First-principles data

| crystal | symmetry | case | functional | calculated Eg (direct) [eV] | measured |
|---|---|---|---|---|---|
| La2PAs | P4/mmm | (110) surface, 9.1 Å film | hybrid DFT (HSE06) | 0.216 | - |
| YAgS2 | P2/m | (100) surface, 13.0 Å film | hybrid DFT (HSE06) | 3.102 | - |
| orthorhombic AsIrTe(010) | Pca2_1 | 6.2 Å slab | hybrid DFT (HSE06) | 1.490 | - |
| tetragonal Cu2MgS4Si(100) | I-42m | 10.8 Å slab | DFT (r2SCAN) | 1.610 | bulk Cu2MgS4Si (Pmn21): band gap 3.2 eV (powder, UV/Vis/NIR diffuse reflectance) |
| monoclinic CuLaO3 | P2_1/c | - | DFT (r2SCAN) | 1.249 | - |
| rhombohedral CKNO(11-20) | R3m | 12.5 Å slab | BLYP | 4.381 | - |
| wolframite-type scandium orthoniobate | P2/c | - | HSE12s | 5.546 | band gap 4.8 eV (monoclinic wolframite-type, powder, UV-vis diffuse reflectance) |
| orthorhombic ordered Ga0.6Al0.4P0.8Sb0.2 | Imm2 | - | sX-LDA | 1.160 | - |
| tetragonal Mg3Se4Sn | I-42m | - | HSEsol | 2.304 | - |
| monoclinic Pb3Se2SnTe2(010) | Cm | 8.8 Å slab | hybrid DFT (HSE06) | 1.449 | - |
| orthorhombic O3Sr(100) | Aea2 | 14.7 Å slab | DFT (PBEsol) | 2.219 | - |
| NaCa3Bi2H | Immm | (100) surface, 9.2 Å film | DFT (r2SCAN) | 0.258 | - |
| monoclinic Hf2S8SnZr | Pm | free-standing 2D crystal, 2 ML | HSE06+D3(BJ) | 2.264 | - |
| orthorhombic AuCsS(100) | Cmcm | 10.4 Å slab | DFT (PBEsol) | 1.701 | - |
| orthorhombic SeSr3Te2(010) | Immm | 13.0 Å slab | hybrid DFT (HSE06) | 2.654 | - |
| triclinic InSe3 | P1 | free-standing 2D crystal, 1-layer slab | HISS | 2.298 | - |
| monoclinic AgO2Rb | C2/c | - | hybrid DFT (HSE06) | 3.256 | - |
| hexagonal AlB2N3 | P6_3/mcm | - | hybrid DFT (HSE06) | 4.354 | - |
| tetragonal germanium | P4_2/mnm | - | DFT (PBEsol) | 0.842 | - |
| Ti2Ru3Sb2 | R3m | - | hybrid DFT (HSE06) | 1.418 | - |
| rhombohedral ordered MgSe0.5Te0.5(11-20) | R3m | 15.3 Å slab | revTPSS | 2.456 | - |
| monoclinic Be2MgTe3 | Cc | - | DFT (r2SCAN) | 2.787 | - |
| monoclinic lithium monoarsenide(001) | P2_1/c | 9.4 Å slab | hybrid DFT (HSE06) | 1.976 | - |
| tetragonal Cu2MoSe4 | P-42m | free-standing 2D crystal, 2 ML | HSEsol | 1.792 | - |